Within DFT-LDA, LaNaCs2Br2Cl4 [I4/mmm] is found to have a volume of 32.3 Å³/atom.
As measured, C8H8Br4 (P21/c) has a volume of 13.40 Å³/atom (173 K, diffraction). C8H8Br4 [P21/c] was studied in r2SCAN+D3(BJ), where its volume equals 13.1 Å³/atom.
Within HSE06 hybrid DFT, Cu7Pb [I4/mmm] (remark: doubtful: it relaxed to a cell whose proportions differ from the given one's by over 8%) is found to have a volume of 13.7 Å³/atom.
Measurements on unstrained PdMn (Pm-3m) find a volume of 15.63 Å³/atom (diffraction). B2 PdMn [Pm-3m] (biaxial ε_∥ = -1%, (111) plane) was studied in DFT (PBEsol) (remark: not the ground state), where its volume equals 14.3 Å³/atom.
Within DFT (PBEsol), Ni3PdZr2HfSb4 [Pm] is found to have a volume of 18.8 Å³/atom.
Within r2SCAN+D3(BJ), CH4N2Se [Pmc2_1] (pressurized to 2 GPa) is found to have a volume of 10.1 Å³/atom.
Experimentally, C2H2Cl4 (P21/c) has a volume of 18.25 Å³/atom (150 K, diffraction). Within DFT-LDA, C2H2Cl4 [P2_1/c] is found to have a volume of 15.3 Å³/atom.
GaIn2Sb3 [C2/c] was studied in PET-MAD-S 1.6 (machine-learned potential), where its volume equals 26.6 Å³/atom.
Within DFT-LDA, AlAgPtRh [F-43m] is found to have a volume of 14.5 Å³/atom.
Within SOGGA, PdZr2Si2 [C2/m] is found to have a volume of 16.6 Å³/atom.
Within DFT (PBEsol), CuPt-ordered In2AsSb [R3m] (pressurized to 6 GPa) is found to have a volume of 28.5 Å³/atom.
Within WC, ZnRu2W [P4/mmm] is found to have a volume of 14.1 Å³/atom.
SnLa2Br2 [R-3m] was studied in HSE06+D3, where its volume equals 36.3 Å³/atom.
IrCo4Ni3 [P3m1] was studied in DFT (PBEsol), where its volume equals 11.1 Å³/atom.
Al2Ca2Te5 [P-3m1] (biaxial ε_∥ = -1.6%, (0001) plane) was studied in HSE06+D3, where its volume equals 32.3 Å³/atom.
Within r2SCAN meta-GGA, GaNi2Mg [P4/mmm] is found to have a volume of 12.8 Å³/atom.
SrBa2Cl6 [P-62m] was studied in HSE06 hybrid DFT, where its volume equals 28.0 Å³/atom.
Experiment gives unstrained AgAlS2 (I-42d) a volume of 20.80 Å³/atom (diffraction). chalcopyrite AgAlS2 [I-42d] (+1% biaxial strain in the (100) plane) was studied in BEEF-vdW, where its volume equals 22.2 Å³/atom.
As measured, unstrained Pt3Fe (Pm-3m) has a volume of 14.42 Å³/atom (diffraction). Pt3Fe [I4/mmm] (biaxial ε_∥ = -0.75%, (001) plane) was studied in r2SCAN+rVV10, where its volume equals 14.5 Å³/atom.
GaMn6Ge [P4/mmm] (biaxial ε_∥ = -2%, (100) plane) was studied in r2SCAN meta-GGA, where its volume equals 13.0 Å³/atom.
Within r2SCAN meta-GGA, PuNaCO5 [P6_3/mmc] (biaxial ε_∥ = +1.2%, (11-20) plane) is found to have a volume of 13.0 Å³/atom.
Within optB86b-vdW, SbAsTe3 [C2/m] is found to have a volume of 30.5 Å³/atom.
Within DFT (PBEsol), HgMg2S2Te [I-4m2] (remark: doubtful) is found to have a volume of 26.7 Å³/atom.
TlIn2RbSe4 [P-6m2] was studied in DFT (PBEsol), where its volume equals 27.2 Å³/atom.